Simulation summary

formula; symmetry; case; functional; remark; result; lab value
RuSi; P63/mmc, no. 194; -; PET-OMAD-S (machine-learned potential); -; relative energy E_rel (reference: P213 structure) 711.2 meV atom⁻¹; -
ordered Ta0.25Nb0.75Te2; P3m1, no. 156; -; PET-OMat-S (machine-learned potential); doubtful: it includes the strain energy of another functional's geometry; E_form -0.39 eV per atom; -
α-MnS; Fm-3m, no. 225; at 6 GPa; revPBE; not the ground state; "density of states N(E) averaged over approximately EF ± 0.2 eV 0.532 states/eV per atom; avg. Fermi velocity vF 5.732 10⁵ m/s; spin polarization near the Fermi level -9.97 %; largest local spin magnetic moment μ_spin 3.928 Bohr magnetons"; MnS (α, Fm-3m) at ambient pressure: ordered moment = 5 μB (for Mn, 4.2 K)
TiTaNbN3; P3m1, no. 156; at 10 GPa; PBEsol; -; average volume per atom 9.8 Å3/atom; -
Al3Ga3WO12; R3, no. 146; -; optB86b-vdW; doubtful; electron band mass 4.92 m_0; -
ordered Cd0.5Hg0.5S0.5Te0.5; R3m, no. 160; +1.5% shear strain between [1-100] and [0001]; Stillinger-Weber (force field); -; "E_strained − E_unstrained 0.401 meV atom⁻¹; stress in shear 0.294 GPa"; -
Lu2MnGa8; P4/mmm; -; PBE; -; magnetic moment per atom 0.00 μB per atom; -
GeC; P3m1, no. 156; -3% biaxial strain in the (0001) plane; PBEsol; without LO-TO splitting; highest-frequency Γ mode without LO–TO splitting 802 cm-1; -
Hf3SSe5; R3; -1% biaxial strain in the (0001) plane; LDA; -; electron band mass 0.41 m_0; -
Cu6GaGe; Pmm2, no. 25; -; PET-OMAD-S (machine-learned potential); -; E_form -0.08 eV per atom; -
Mg2TiGeO6; R3, no. 146; -; SevenNet-l3i5+D3(BJ) (machine-learned potential); -; K0 175 GPa; -
ordered Sn0.2Si0.8; R3m, no. 160; -2.4% biaxial strain in the (0001) plane; PBEsol; -; strain component in the direction normal to (0001) 1.340 %; -
GeZnO2; P-4m2, no. 115; -; PBE; -; average volume per atom 14.5 Å3/atom; -
PtSe2; -; two-dimensional crystal; revPBE; -; average in-plane Young's modulus Y2D 60.35 N/m; -
Ti2CoCu; P4/mmm, no. 123; -2% biaxial strain in the (100) plane; PBE; -; "density of states N(E) averaged over approximately EF ± 0.2 eV 1.265 states/eV per atom; spin polarization near the Fermi level 3.50 %; largest local spin magnetic moment μ_spin 0.546 Bohr magnetons; E_strained − E_unstrained 4.055 meV atom⁻¹; average of the two in-plane principal stresses (tension taken as positive) -1.458 GPa"; -
AuO2; P42/mnm, no. 136; -; PBEsol; -; E_form 0.07 eV per atom; -
K2TaBiO6; Amm2, no. 38; -; PBEsol; -; "density of states N(E) averaged over approximately EF ± 0.2 eV 0.268 states/eV per atom; GH 78.61 GPa; VRH Young's modulus 191.0 GPa; ν_VRH 0.215; polycrystalline longitudinal sound velocity 5.630 km s⁻¹; transverse acoustic velocity vT in polycrystalline form 3.392 km s⁻¹"; -
ordered InSe0.5S0.5; P-3m1, no. 164; -4.5% biaxial strain in the (0001) plane; PBE+D4; -; average volume per atom 26.2 Å3/atom; -
Sc4YAlN6; C2/m, no. 12; -; PBE; -; Debye temperature (elastic) 792.0 K; -
W; Fm-3m; -; LDA; -; average volume per atom 15.6 Å3/atom; W (Im-3m): volume = 15.85 Å³/atom (298 K, diffraction)
ScCo3C; Pm-3m, no. 221; -; PET-OMat-S (machine-learned potential); -; E_form -0.31 eV per atom; -
Sr2RuNbO6; P4/mmm, no. 123; +1% biaxial strain in the (001) plane; PBE; -; "lattice parameter along the a axis 4.073 Å; lattice constant c 7.938 Å; crystallographic density Dx 5.866 g/cm^3; average distance from each atom to its closest neighbor 2.145 Å; shortest Ru nearest-neighbour distance 2.022 Å; longest center-to-vertex distance in the Ru coordination polyhedron 2.037 Å"; -
LiLaRu2O6; P4/mmm, no. 123; -; LDA; -; "density of states N(E) averaged over approximately EF ± 0.2 eV 0.743 states/eV per atom; largest local spin magnetic moment μ_spin 0.002 Bohr magnetons"; -
Ti2V2Si3Hf; Pm, no. 6; -; PBE; -; average of the 9 shortest interatomic distances from the Hf site 2.773 Å; -